We ran DFT (r2SCAN) on orthorhombic O4 Sb1 Sc1 (Cmmm) and found that its atomic volume is 12 Å³ per atom. We ran r2SCAN+rVV10 on Pd5As3 (P3121) and found that its atomic volume is 16 Å³ per atom. When orthorhombic Cu1 Pt4 Sb3 (Cmcm) is calculated with r2SCAN+rVV10, the atomic volume is 19 Å³ per atom. We ran DFT (r2SCAN) on tetragonal As1 Mn2 Si1 Sr1 (I4mm) and found that its atomic volume is 20 Å³ per atom. When tetragonal C1 Fe1 Y1 (P42/mmc) is calculated with DFT (r2SCAN), the atomic volume is 16 Å³ per atom. We ran DFT (r2SCAN) on monoclinic Cu1 Mg1 Mo2 N3 (Pm) and found that its atomic volume is 10 Å³ per atom. We ran r2SCAN+rVV10 on trigonal Ag1 Sn2 Te2 Tl1 (P3m1) and found that its atomic volume is 35 Å³ per atom. We ran DFT (r2SCAN) on TiIn2Sn (P4/mmm) and found that its atomic volume is 23 Å³ per atom. We ran DFT (r2SCAN) on orthorhombic Cu1 Fe2 Hf5 (Cmcm) and found that its atomic volume is 18 Å³ per atom. We ran r2SCAN+rVV10 on CrNbRuSe6 (R3m) and found that its atomic volume is 21 Å³ per atom. When Co7Ni2Al (P4/mmm) is calculated with DFT (r2SCAN), the atomic volume is 11 Å³ per atom. We ran r2SCANh on monoclinic yttrium oxide (C2/m) and found that its atomic volume is 14 Å³ per atom. When Y2O3 (Ia-3) is measured, the volume is 14.91 Å³/atom (diffraction). When orthorhombic Al2 Be1 N4 Si1 (Pmn21) is calculated with DFT (r2SCAN), the atomic volume is 9 Å³ per atom. When tetragonal Cu1 In1 Pt2 (I4/mmm) is calculated with DFT (r2SCAN), the atomic volume is 15 Å³ per atom. We ran DFT (r2SCAN) on monoclinic Cs4 N1 Na1 Pb1 S3 (C2/m) and found that its atomic volume is 39 Å³ per atom. We ran r2SCAN+rVV10 on monoclinic ordered ZnTe0.6Se0.4 (C2) and found that its atomic volume is 26 Å³ per atom. We ran r2SCAN+rVV10 on Ag3RuCl6 (P63/m) and found that its atomic volume is 21 Å³ per atom. We ran r2SCAN+rVV10 on HgMoS2 (R3m) and found that its atomic volume is 20 Å³ per atom. We ran DFT (r2SCAN) on Cu10In4Ga5AlS20 (I-4) and found that its atomic volume is 20 Å³ per atom. We ran r2SCAN+rVV10 on MgSbTe3 (P-3m1) (no spin) and found that its atomic volume is 31 Å³ per atom. We ran DFT (r2SCAN) on monoclinic B7 H36 P7 Si6 (P2) and found that its atomic volume is 24 Å³ per atom. We ran DFT (r2SCAN) on monoclinic In2 O5 W2 (C2/m) and found that its atomic volume is 15 Å³ per atom. When rhombohedral Mg2 N3 Nb1 (R3c) is calculated with DFT (r2SCAN), the atomic volume is 11 Å³ per atom. When orthorhombic Ca1 Fe2 Ge2 Si2 Y1 (Amm2) is calculated with DFT (r2SCAN), the atomic volume is 18 Å³ per atom.